Simulation summary

HfWZn4 (F-43m)
functional: LDA
energy of formation: -0.12 eV per atom

ZnO2 (Pa-3)
functional: PBEsol+D3
calculated band gap: 2.30 eV
expt.: ZnO2 (Pa-3): band gap 4.5 eV (nanostructure, optical measurement)

ScCu4Ga (F-43m)
functional: r²SCAN
lowest optical phonon at the zone centre (negative if imaginary): 87.24 cm⁻¹

HfAu4Al (Cmmm)
functional: PBEsol
bulk modulus: 169 GPa

NbVF6 (I4/mmm), -0.5% uniaxial strain along [110]
functional: HSE06
net moment: 0.00 μB per atom

Ta4Cr3RuN4 (I4mm)
functional: mBEEF
volume: 11.0 Å³ per atom

ZnPbF6 (R-3)
functional: r²SCAN
lowest optical phonon at the zone centre (negative if imaginary): 118.6 cm⁻¹
mean electronic relative permittivity: 2.689
long-wavelength refractive index (mean over directions): 1.640

ordered Mg0.5Cd0.5Be2Te3 (P3)
functional: PBEsol
static permittivity: 9.2

InScTi2Ag2 (I4mm)
functional: HSE06
calculated band gap: 0.00 eV

yavapaiite-type SrGeP2O8 (C2/m), +0.5% [010] uniaxial strain
functional: r²SCAN
lattice constant a: 7.834 Å
lattice constant b: 5.116 Å
lattice constant c: 7.337 Å
density: 3.966 g/cm³
mean distance to the nearest neighbour: 1.644 Å
shortest distance from Ge to its first shell of neighbours: 1.826 Å

HfZnIn (P63/mmc)
functional: HSE06
remark: doubtful: it includes the strain energy of another functional's geometry
energy of formation: -0.20 eV per atom

PbGe5C2 (Pmm2)
functional: PET-OMAD-S (machine-learned potential)
bulk modulus: 84 GPa

Mg3La3Cu2AuZn3 (Imm2)
functional: r2SCAN+SOC
volume: 21.5 Å³ per atom

SrCaIr2Fe2Si4 (C222)
functional: r2SCAN+rVV10
energy of formation: -0.60 eV per atom

ZrWN (P31m)
functional: PBEsol
volume: 13.5 Å³ per atom

SrSiP2 (I-42d)
functional: PBEsol
volume: 22.3 Å³ per atom

Na2CdSbH (P4/mmm)
functional: PET-MAD-S 1.6 (machine-learned potential)
lowest optical phonon at the zone centre (negative if imaginary): -332.7 cm⁻¹

WVRu6 (P-6m2)
functional: HSE06
energy of formation: -0.10 eV per atom

CaAg2S2 (P-3m1)
functional: LDA
remark: without LO-TO splitting
top optical phonon: 270 cm⁻¹

GaAl2P3 (I-4m2), -1% (001) biaxial strain
functional: DD-r2SCANH
calculated smallest direct gap: 2.812 eV

Zn3CoN (P4/mmm), -2% [001] uniaxial strain
functional: LDA
calculated band gap: 0.00 eV

InCu (P63/mmc), under an applied pressure of 5 GPa
functional: LDA
remark: without LO-TO splitting
top optical phonon: 281 cm⁻¹

Ta2VCrCo2 (C2/m)
functional: r²SCAN
volume: 13.3 Å³ per atom

CuAu-ordered CuAlSe2, +1.6% [110] uniaxial strain
functional: PET-MAD-S 1.6+D3(BJ) (machine-learned potential)
remark: without LO-TO splitting
top optical phonon: 387 cm⁻¹